Calculated properties

1. Al7InN8 (space group Cm): G0W0 with spin-orbit coupling calculated band gap 5.16 eV
2. thortveitite-type In2Ge2O7 (space group C2/m): TASK calculated E_g,dir^TASK − E_g,fund^TASK 0.00 eV
3. Ni6SiTi (space group P4/mmm): r2SCAN magnetic moment 0.00 Bohr magnetons per atom
4. alpha-Gd2Mo3O12: a symmetry test for piezoelectricity maximum energy harvesting figure of merit e31,f²/ε 0.0 GPa, d_h 0.0 pC/N, maximum shear-mode piezoelectric charge coefficient 0.0 pC/N, max. thickness-shear k² 0.0 %
5. BaN8Si6 (space group Imm2): HSE06 calculated smallest valence-to-conduction band separation at the same k-point 4.94 eV
6. Co2CuGe2 (space group Pmma): r2SCAN+DMFT at 600 K with a fixed double counting, paramagnetic, with an assumed rate for phonons (remark: with mostly assumed scattering) DMFT-calculated specific electrical resistance at 600 K 40.8 μΩ-cm, paramagnetic DMFT Seebeck coefficient at 600 K -23 μV K⁻¹
7. rock-salt CaTe (space group Fm-3m): HSE06 calculated smallest valence-to-conduction band separation at the same k-point 3.51 eV
8. NiO6P2 (space group C2/c): r2SCAN+U enthalpy of formation -2.22 eV per atom
9. CrB-type BTa: r2SCAN, Reuss's bound at 300 K r2SCAN-calculated K_Reuss at 300 K 291.7 GPa [measured: bulk modulus 302 GPa (compression measurement)]
10. BaS4Y2 (space group Pnma): evGW0 calculated band gap 3.49 eV
11. CsSn6Te8 (space group Immm), (100) surface: r2SCAN+rVV10 surface energy per unit area 0.26 J m-2
12. CuMoO4-III: HSE06 calculated band gap 3.34 eV